Simulation summary

ScZn2Ga [No. 8] was studied in DFT-r2SCAN, where its volume equals 16.8 Å³/atom.
Ga2N [No. 156] was studied in DFT-r2SCAN, where its volume equals 14.0 Å³/atom.
Within DFT-r2SCAN, ordered MgMnGe0.5Si0.5 [No. 99] is found to have a volume of 17.1 Å³/atom.
Within r2SCAN+rVV10, BiGeS4 [No. 2] is found to have a volume of 25.1 Å³/atom.
Within DFT-r2SCAN, Mn2B [No. 63] is found to have a volume of 10.1 Å³/atom. As measured, Mn2B (I4/mcm) has a volume of 9.29 Å³/atom (diffraction).
Cd3Be2O5 [No. 113] was studied in DFT-r2SCAN, where its volume equals 10.7 Å³/atom.
Within DFT-r2SCAN, VCoPd [No. 107] is found to have a volume of 13.1 Å³/atom.
La3CuO5 [C2/m] was studied in DFT-r2SCAN, where its volume equals 18.0 Å³/atom.
KCrVOS2 [Imma] was studied in DFT-r2SCAN, where its volume equals 18.0 Å³/atom.
Ni2WO5 [No. 12] was studied in r2SCAN+U, where its volume equals 11.4 Å³/atom.
Sr2CuTaO6 [Fm-3m] was studied in r2SCAN+U, where its volume equals 12.2 Å³/atom.
BiGaZrO5 [No. 9] was studied in r2SCAN+rVV10, where its volume equals 13.7 Å³/atom.
Ba2GeTe2Se2 [No. 62] was studied in r2SCAN+rVV10, where its volume equals 34.8 Å³/atom. In experiments on Ba2GeTe2Se2 (P21/m), the volume is 33.13 Å³/atom (diffraction).
CuAuO(SeO3) [No. 2] was studied in r2SCAN+rVV10, where its volume equals 14.4 Å³/atom.
Within HSE06+D3, ordered InSb0.75As0.25 [No. 215] is found to have a volume of 31.8 Å³/atom.
Within r2SCAN+rVV10, MgCoTe3 [No. 123] is found to have a volume of 23.5 Å³/atom.
Ni6MoO9 [No. 148] was studied in r2SCAN+U, where its volume equals 10.0 Å³/atom.
CaCu2Co2AuGe2O12 [No. 48] was studied in DFT-r2SCAN, where its volume equals 9.5 Å³/atom.
Rb3IrO4 [I4/mmm] was studied in DFT-r2SCAN, where its volume equals 19.8 Å³/atom.
SrW4Ge [I4/mmm] was studied in DFT-r2SCAN, where its volume equals 18.9 Å³/atom.
Within DFT-r2SCAN, ZrCu3 [No. 12] (non-spin-polarized) is found to have a volume of 14.2 Å³/atom.
Within DFT-r2SCAN, BeB4O6(OH)2 [P21] is found to have a volume of 7.0 Å³/atom.
ZnScN [No. 57] was studied in DFT-r2SCAN, where its volume equals 12.3 Å³/atom.
Within r2SCAN+rVV10, CaBi(AsO4)Cl2 [P-1] is found to have a volume of 18.8 Å³/atom.
Cs2RbNbSe4 [No. 19] was studied in HSEsol, where its volume equals 37.2 Å³/atom.
ordered Sn0.25Ge0.25Si0.5 [No. 63] was studied in DFT-r2SCAN, where its volume equals 22.6 Å³/atom.
Within DFT-r2SCAN, Ti3B [No. 11] is found to have a volume of 14.0 Å³/atom.
LaRhSiO5 [No. 15] (non-spin-polarized) was studied in DFT-r2SCAN, where its volume equals 12.3 Å³/atom.
Within r2SCAN+rVV10, Sn2NbSiS6 [No. 5] is found to have a volume of 22.9 Å³/atom.
Within r2SCAN+rVV10, HfTa2O7 [No. 15] is found to have a volume of 12.1 Å³/atom.
Sr3MnO5 [No. 139] was studied in r2SCAN+U, where its volume equals 17.2 Å³/atom.
CsW2O2N3 [No. 150] was studied in HSEsol, where its volume equals 19.7 Å³/atom.